| compound | space group | system | functional | remark | result | expt. |
|---|---|---|---|---|---|---|
| HfTi2Te6 | - | neutral Hf-on-Ti antisite in a sheet, 36-atom cell, from the pure elements | r²SCAN+D3(BJ) | - | formation energy -0.47 eV | - |
| CoNiCu6 | P3m1 | - | SevenNet-l3i5 (machine-learned potential) | - | lowest optical phonon at the zone centre (negative if imaginary) 41.00 cm⁻¹ | - |
| (010)-oriented Au3Sn2Bi surface | P21/m | d_slab = 8.4 Å | r2SCAN meta-GGA | - | work function 4.30 eV | - |
| RbKBrI | P4/mmm | (110) surface, 10.4 Å film | HSE06+D3(BJ) | - | computed smallest direct gap 5.066 eV | - |
| β-HgS | F-43m | substitutional lead on the mercury site (Pb_{Hg}), x_Pb = 3.7% | HSE06 hybrid DFT | doubtful | computed widest gap near the Fermi level 0.422 eV; computed gap between filled and empty levels 0.422 eV; net spin moment of the cell 0.000 μB | HgS (F-43m): optical gap = 0.54 eV (film, absorption edge from transmission and reflection) |
| Zr2Rh2In | P4/mbm | neutral rhodium on the indium site (Rh_{In}), 30-site supercell | DFT (PBEsol) | - | density of states within about 0.4 eV of the Fermi level 0.676 states/eV per atom | - |
| β-CuCNS | R3m | Re substituting for Cu, 1 in 8 | WC | - | computed gap between filled and empty levels 0.561 eV | - |
| (110)-oriented Nb2Te surface | C2/m | d_slab = 10.2 Å | HISS | - | density of states within about 0.2 eV of the Fermi level 0.314 states/eV per atom | - |
| Ni2ZnSn3Pb | Cm | - | DFT-LDA | doubtful: it includes the strain energy of another functional's geometry | formation energy -0.04 eV per atom | - |
| Cd4Zn3SeTe6 | R3m | - | r2SCAN meta-GGA | - | lattice constant a 4.453 Å; lattice constant c 76.78 Å | - |
| (11-20)-oriented BaMg2Ag4Zn surface | R-3m | d_slab = 11.5 Å | HSE06 hybrid DFT | - | computed band gap 0.00 eV | - |
| YRuPdSi2 | I-4m2 | - | r2SCAN meta-GGA | - | density of states within about 0.4 eV of the Fermi level 0.418 states/eV per atom | - |
| Mg4Sc5Al | P4/mmm | neutral aluminum on the magnesium site (Al_{Mg}) (8-fold site), 40-site supercell | r2SCAN meta-GGA | - | mean outward shift of the defect site's first shell of neighbours -0.094 Å; largest shift of a host atom 0.096 Å | - |
| Y3Se2S2 | C2/m | - | r2SCAN meta-GGA | - | formation energy -2.30 eV per atom | - |
| BaPtGa3 | I4mm | (100) surface, 13.4 Å film | HSE06 hybrid DFT | doubtful: it includes the strain energy of another functional's geometry | surface energy 0.84 J/m² | - |
| SrCo2Ga3 | Cmcm | neutral interstitial cobalt (Co_{i}), 24-site supercell | HSE06 hybrid DFT | - | density of states within about 0.4 eV of the Fermi level 0.219 states/eV per atom; spin polarisation near the Fermi level 8.22 %; net spin moment of the cell 14.55 μB; largest spin moment on one atom 1.866 μB | - |
| In3AlPAs3 | Pmm2 | substitutional mercury on the aluminum site (Hg_{Al}), 1 out of 4 | PBEsol+D3(BJ) | doubtful: it includes the strain energy of another functional's geometry | substitution energy 1.56 eV | - |
| (100)-oriented PtNi2 surface | C2/m | d_slab = 11.6 Å | r2SCAN meta-GGA | - | magnetic moment 0.74 μB per atom | - |
| (001)-oriented Ti2GeO6 surface | P42/mnm | d_slab = 13.2 Å | DFT (PBEsol) | - | ionization energy 5.89 eV | - |
| Sn3ZnO4 | Amm2 | sheet, 1L | r²SCAN+D3(BJ) | - | hole mass (harmonic mean over directions) 5.066 m_e | - |
| (001)-oriented AuCu3In surface | Imma | d_slab = 12.7 Å | DFT (PBEsol) | - | work function 4.35 eV | - |
| (110)-oriented Cs5F4Cl surface | C2/m | d_slab = 8.1 Å | EV93 | - | electron affinity 1.19 eV | - |
| Ti2Au | I4/mmm | - | HSE06 hybrid DFT | doubtful: it includes the strain energy of another functional's geometry | formation energy -0.36 eV per atom | - |
| CaNi4Al8 | C2/m | neutral nickel vacancy (V_{Ni}), 26-site supercell | r²SCAN+rVV10 | - | density of states within about 0.4 eV of the Fermi level 0.333 states/eV per atom | - |